Simulation summary

Task: estimate the GW (G0W0 from PBE) result for ordered Zr0.75Ti0.25O2 (P-4m2, tetragonal).
Answer: theoretical band gap Eg 3.83 eV

Task: estimate the HSE06@PBE result for O6Si2Sn (C2, monoclinic) (biaxially strained by +1.2% in the (100) plane).
Answer: theoretical band gap Eg 5.22 eV

Task: estimate the PW91 result for a 2D sheet of BiSbSeTe2.
Answer: theoretical band gap Eg 0.76 eV

Task: estimate the r2SCAN+rVV10 result for ScBi2SbTe6 (R3m) (+2.4% biaxial strain in the (0001) plane).
Answer: theoretical band gap Eg 0.46 eV

Task: estimate the r2SCAN result for MoNbW2 (Pm, monoclinic).
Answer: theoretical band gap Eg 0.00 eV

Q: What does HSE06@PBE give for I2Li4PbSe2 (P4/mmm, tetragonal)?
A: The theoretical band gap Eg is 1.46 eV.

In experiments on O3PbSn (Fd-3m), the band gap is 2.8 eV (powder, UV-vis diffuse reflectance).
Q: What does LDA (VWN) give for O3PbSn (P4mm, tetragonal)?
A: The theoretical band gap Eg is 0.94 eV.

Task: estimate the LDA result for AlB3N4 (C2/m, monoclinic) (biaxially strained by -0.5% in the (001) plane) (remark: doubtful: the cell may not be fully relaxed).
Answer: theoretical band gap Eg 2.63 eV

Experiment gives GaN (F-43m) a band gap of 3.23 eV (zincblende, 298 K).
Task: estimate the WC result for zinc-blende GaN (F-43m).
Answer: theoretical band gap Eg 1.47 eV

Task: estimate the PBE0@PBE result for Ba2Br2O (Ibam, orthorhombic) (with the lattice vectors of Ba2OI2).
Answer: theoretical band gap Eg 5.39 eV

Q: What does GW (G0W0 from PBE) give for HfO8TiZr2 (C222, orthorhombic) (biaxially strained by -3% in the (001) plane)?
A: The theoretical band gap Eg is 4.65 eV.

Task: estimate the HSE06@PBE result for ordered Ga0.5Al0.5N (P3m1, trigonal) (biaxially strained by +1.2% in the (0001) plane).
Answer: theoretical band gap Eg 3.76 eV